We ran DFT-HSE06 on wurtzite-stannite copper zinc germanium sulfide [Pmn21] (uniaxial [010] strain of +1.6%, laterally clamped) and found that its computed smallest valence-to-conduction band gap at the same k-point is 1.788 eV. Experiment gives unstrained Cu2ZnGeS4 (Pmn21) a smallest direct gap of 2.38 eV (300 K, electrolyte electroreflectance). We ran r2SCAN+rVV10 on WReTe4 [Cmm2] and found that its N(E) within ~0.2 eV of EF is 0.336 states/eV per atom. We ran DFT-r2SCAN on PdAl2 [Fm-3m] (-1.5% biaxial strain in (110), no Poisson relaxation) and found that its average nearest-neighbor distance ⟨dNN⟩ is 2.525 angstrom, its shortest center-to-vertex distance in the Pd coordination polyhedron is 2.525 angstrom and its longest Pd–X distance (X = first-shell neighbor) is 2.535 angstrom. We ran DFT-PBEsol on InFeRh4Al2 [P4/mmm] (remark: not the ground state) and found that its net magnetization is 0.51 Bohr magnetons per atom. We ran SG4 on TiCr4Mo2 [R-3m] and found that its volume per atom is 13.0 Å^3/atom. We ran SevenNet-0 (machine-learned potential) on LuInSe2 [R-3m] and found that its second-order elastic constant C44 is 19.60 GPa, its VRH Poisson's ratio is 0.280, its longitudinal sound velocity vl (polycrystalline) is 3.303 km/s, its polycrystalline transverse sound velocity is 1.826 km/s and its elastic-constant Debye temperature TD is 199.4 K. When ordered InP0.2As0.8 [Imm2] is calculated with LAK, the computed smallest valence-to-conduction band gap at the same k-point is 0.713 eV. We ran DFT-r2SCAN on PdPt2BiTe [P21/m] (remark: doubtful: the cells may differ in a second way, such as a distortion that only some of them made, so their differences needn't come from the stated change) and found that its N(E) within ~0.2 eV of EF is 0.494 states/eV per atom.